First-principles data

V3B4As2 [P-3m1] was studied in GGA-PBE, where its mass per unit volume equals 6.05 g/cm^3, its energy relative to the most stable decomposition products equals 82 meV atom⁻¹, its cohesive energy per atom equals 5.79 eV per atom and its density of states at the Fermi level equals 0.64 per eV per atom. Hf5Nb3Te4 [P4mm] was studied in r2SCAN+rVV10, where its mass per unit volume equals 9.92 g/cm^3, its energy relative to the most stable decomposition products equals 35 meV atom⁻¹, its cohesive energy per atom equals 5.86 eV per atom and its density of states at the Fermi level equals 0.74 per eV per atom. Within GGA-PBE, Na4AuTlSn3 [Cc] is found to have an E_form of -0.24 eV per atom. Within r2SCAN+D4, Pt2AlIBr6 [P-1] is found to have a mass per unit volume of 5.13 g/cm^3 and an energy relative to the most stable decomposition products of 55 meV atom⁻¹. Within r²SCAN, Hg2Pd3VS6 [P-3m1] is found to have a maximum magnetic moment on an individual atom of 1.69 Bohr magnetons, a μ_0M of 0.00 T, a spin polarization ratio at the Fermi energy (absolute value) of 0.0 % and an E(lowest non-FM order) − E(FM) of -17 meV per magnetic atom. Within r2SCAN+rVV10, Cs2CdIBr3 [I4mm] is found to have a volume of 39.7 A^3/atom. Within r²SCAN, SmRh3B2 [P6/mmm] is found to have a volume of 13.3 A^3/atom. In the lab, SmRh3B2 (P6/mmm) shows a volume of 13.25 Å³/atom (diffraction). Within rev-vdW-DF2, lead(II) oxide [I4/mmm] is found to have a mass per unit volume of 6.78 g/cm^3 and an energy relative to the most stable decomposition products of 47 meV atom⁻¹. In experiments on PbO (litharge (tetragonal), P4/nmm), the density is 9.35 g/cm³. BaCuAuH [P3m1] was studied in r²SCAN, where its volume equals 20.7 A^3/atom. LiLuW2O8 [P2/c] was studied in r²SCAN, where its E_form equals -2.74 eV per atom. Within the RPA on formation and cohesion (on PBEsol's orbitals), LaAuGe [I41md] is found to have a compound formation energy from RPA total energies of -0.83 eV per atom. Within r2SCAN+U, Fe3CrO6 [Cmc21] is found to have a volume of 10.5 A^3/atom. Within r²SCAN, Ni2MnSi [I4/mmm] is found to have an E_form of -0.44 eV per atom. Within r2SCAN+rVV10, Na5AuAs2 [P63/mmc] is found to have a net magnetic moment μ of 0.00 μB per atom. NaGaH8 [I-4] was studied in r²SCAN, where its volume equals 14.8 A^3/atom. Within r²SCAN, CoBrCl [Cc] is found to have a net magnetic moment μ of 0.00 μB per atom. NaCa2Fe3O9 [P-3c1] was studied in r²SCAN, where its E_form equals -1.99 eV per atom. Ba4CaCdBi4 [I222] was studied in r2SCAN+rVV10, where its mass per unit volume equals 6.26 g/cm^3, its energy relative to the most stable decomposition products equals 25 meV atom⁻¹ and its cohesive energy per atom equals 3.30 eV per atom. Within r²SCAN, MnCu [Pmna] is found to have a mass per unit volume of 7.63 g/cm^3, a cohesive energy per atom of 3.64 eV per atom and a density of states at the Fermi level of 0.244 per eV per atom. InTaI6 [P-31c] was studied in r2SCAN+rVV10, where its E_form equals -0.48 eV per atom. half-Heusler LiMgBi was studied in r²SCAN, where its mass per unit volume equals 5.16 g/cm^3, its energy relative to the most stable decomposition products equals 180 meV atom⁻¹ and its cohesive energy per atom equals 2.22 eV per atom. the Sc2OsCu (111) surface [Fm-3m] (another cut) was studied in r²SCAN, where its surface energy per unit area equals 1.70 J m-2. Within r2SCAN+U, CrRuF7 [P21] is found to have a mass per unit volume of 4.13 g/cm^3 and an energy relative to the most stable decomposition products of 55 meV atom⁻¹. Within HSE, LiBeBO3 [Cc] is found to have a calculated E_g of 8.49 eV. Li2HSCl [Pnma] was studied in r²SCAN, where its net magnetic moment μ equals 0.00 μB per atom. Within r²SCAN, Li2CrS2Cl [R-3m] is found to have a net magnetic moment μ of 0.50 μB per atom. Within r2SCAN+rVV10, KSi2O4Br [C2/m] is found to have a volume of 20.8 A^3/atom. Within r²SCAN, ScPd6Cu [Fm-3m] is found to have an E_form of -0.43 eV per atom. Within rev-vdW-DF2, vacancy-ordered double perovskite cesium titanium iodide is found to have a volume of 41.1 A^3/atom. Within r²SCAN, SrIr2In3 [P6/mmm] (no spin) is found to have a volume of 21.8 A^3/atom. SrMn2Sb2 [P-3m1] was studied in r2SCAN+rVV10, where its mass per unit volume equals 5.27 g/cm^3, its energy relative to the most stable decomposition products equals -51 meV atom⁻¹ and its cohesive energy per atom equals 3.55 eV per atom. Li2TiSiO5 [P4/nmm] was studied in r2SCAN+U, where its net magnetic moment μ equals 0.00 μB per atom.